First-principles data

Q: What does BLYP give for Na₂Mg(CO₃)₂ [R3̄, No. 148]?
A: The bulk modulus is 58 GPa.
When it is measured, the bulk modulus is 68.6 GPa (single crystal, synchrotron single-crystal XRD in a diamond-anvil cell).

Q: What does HSEsol give for Li₂GeO₃ [Cmc2₁, No. 36]?
A: The bulk modulus is 76 GPa.